IrTe6Br3 (space group R-3c); hybrid DFT (HSE06); calculated band gap: 1.7 eV
La₂Hf₂Ta₂N₅ (space group R3̄m); DFT (r2SCAN); magnetic moment: 0.0 μB/atom
β-MnSe; DFT (r2SCAN); volume: 25 Å³/atom [observed: volume = 24.64 Å³/atom (diffraction)]
Fe₂Pt (space group I4₁/amd); DFT (r2SCAN); formation energy: -0.2 eV/atom
Li₃VS₄ (space group P4̄3m); an optimally tuned hybrid; calculated band gap: 4.1 eV
Na5Hg3 (space group Pbam); DFT-PBE; volume: 28 Å³/atom
Tl₂PtF₆ (space group Fm3̄m); hybrid DFT (HSE06); volume: 19 Å³/atom
(NH₄)₂B₄O₇·H₂O (space group C2); hybrid DFT (HSE06); calculated least direct gap: 5.31 eV
rokühnite (FeCl₂·2H₂O); r2SCAN+rVV10; density: 2.52 g/cm³; energy above competing phases: -11 meV/atom; cohesive energy: 3.63 eV/atom [observed: density = 2.358 g/cm³]
CsAgF6 (space group R-3); r2SCAN+rVV10; density: 4.45 g/cm³; energy above competing phases: -39 meV/atom; cohesive energy: 2.72 eV/atom
β-K₂CO₃; DFT (r2SCAN); density: 2.47 g/cm³; cohesive energy: 4.89 eV/atom [observed: K2CO3 (monoclinic, P21/c): density = 2.428 g/cm³]
CsCu₃Se₂ (space group C2/m); DD-r2SCANH with spin-orbit coupling; excess of the least direct gap over the band gap by DD-r2SCANH: 0.00 eV
LuCoZnGa4 (space group Cmmm); DFT (r2SCAN); magnetic moment: 0.0 μB/atom
MgBe₂As₂ (space group P3̄m1); AFQMC on cohesion (with the RPA's size correction); cohesive energy by AFQMC: 3.36 eV per atom; share of the cohesive energy that comes from correlation: 40 %
KYSe2 (space group R-3m); r2SCAN+rVV10; formation energy: -2.1 eV/atom
YCo₃ (space group R3̄m), double counting: fixed, kelvin: 600; PBEsol+DMFT at 600 K with a fixed double counting; magnetic ions' share of the states at the poorer edge of the gap by DMFT, taken as 0 if there is no gap or a wide band sets it: 0.0 %
Li₅AgO₃ (space group R3̄m); DFT-PBE; largest atomic moment: 0.42 μB; magnetisation: 0.03 T; size of the spin polarisation at Fermi level: 74 %; lead of parallel spins over the best other order: 0.0 meV per magnetic atom
Sr2Ca (space group P-3m1); anisotropic Eliashberg theory in PBEsol; superconducting temperature by anisotropic Eliashberg theory: 0.0 K
Gd₂Rh₁₁H₇ (space group P4/mmm); DFT (r2SCAN); formation energy: -0.2 eV/atom
BaBeO₂ (space group I4̄2d); hybrid DFT (HSE06); calculated band gap: 5.1 eV
CuSi₄P₃ (space group Amm2); DFT (r2SCAN); formation energy: -0.2 eV/atom
NaAgC₂ (space group P4/mmm); hybrid DFT (HSE06); calculated band gap: 1.8 eV
Pa3UN6 (space group P3m1); DFT-PBE; calculated band gap: 0.0 eV
Na2EuScO4 (space group Cm); DFT-PBEsol; energy to lift an f electron into the empty bands, in the Hubbard-I limit: 7.8 eV